* Sc$_{2}$InGa$_{3}$N$_{6}$ in P$\bar{3}$m1: r2SCANh computed energy band gap 2.6 eV
* Rb$_{2}$ZrCl$_{2}$I$_{4}$ in C2/m, +0.5% biaxial strain in the (001) plane: r2SCAN+D3(BJ)-ATM+SOC computed energy band gap 2.2 eV
* CdB$_{2}$GeO$_{6}$ in R$\bar{3}$: r2SCAN+rVV10 computed energy band gap 4.3 eV
* MoNi$_{5}$ in P$\bar{6}$2m: hybrid DFT (HSE06) computed energy band gap 0.0 eV
* Ru$_{5}$Ir in P$\bar{6}$2m: DFT (PBEsol) computed energy band gap 0.0 eV
* RuB2 in Pmmn, -1% biaxial strain in the (100) plane: hybrid DFT (HSE06) computed energy band gap 0.0 eV; vs lab value: unstrained RuB2 (orthorhombic layered, puckered boron honeycomb, Pmmn): band gap 0 eV (metallic, no gap)
* ScCu$_{4}$In in F$\bar{4}$3m: HSE03 computed energy band gap 0.0 eV
* Pb$_{2}$AlTaO$_{6}$ in Fm$\bar{3}$m, -1% biaxial strain in the (001) plane: DFT (r2SCAN) computed energy band gap 3.1 eV
* Sc$_{2}$CS in R3m, -1% biaxial strain in the (0001) plane: LDA (VWN) (remark: doubtful: the gap is so narrow that the bands may be crossed or inverted) computed energy band gap 0.1 eV
* triclinic Ba2LaRuO6 in P-1, #2, at 16 GPa: B3PW91 (remark: not the ground state) computed energy band gap 2.2 eV
* MgBeZnSe3 in P3m1, +1.2% shear strain between [1-100] and [0001]: DFT (PBEsol) computed energy band gap 2.1 eV
* CdHg$_{2}$Te$_{3}$ in P3m1: LDA (VWN) computed energy band gap 0.0 eV
* TaW2MoP4 in C2: MS-B86bl computed energy band gap 0.0 eV
* Cu$_{2}$ZnGeTe$_{3}$S in Cm, +1.2% uniaxial strain along [010]: DFT (r2SCAN) computed energy band gap 0.0 eV
* YHfAl$_{6}$ in P$\bar{6}$m2: MGGAC computed energy band gap 0.0 eV
* AuAlSe2 in P42/m: GW (G0W0 from r2SCAN) computed energy band gap 4.2 eV
* BaAl2AuZn in I4mm: hybrid DFT (HSE06) computed energy band gap 0.0 eV
* HfTi$_{4}$VN$_{6}$ in P3m1: DFT (LDA) computed energy band gap 0.0 eV
* NaAlSe$_{2}$S in Cm, on the lattice of NaTlSe2S: DFT (r2SCAN) computed energy band gap 0.7 eV
* K$_{2}$NaIrH$_{6}$ in Fm$\bar{3}$m, +0.8% biaxial strain in the (110) plane: TPSS computed energy band gap 2.7 eV
* Mg2TiSn in P4/mmm: rSCAN computed energy band gap 0.0 eV
* ZrTiW in Imma: DFT (LDA) computed energy band gap 0.0 eV
* Fe$_{2}$CoGa in F$\bar{4}$3m: hybrid DFT (HSE06) computed energy band gap 0.0 eV
* HfTiTaPd in P4mm: PBEsol+DMFT computed energy band gap 0.0 eV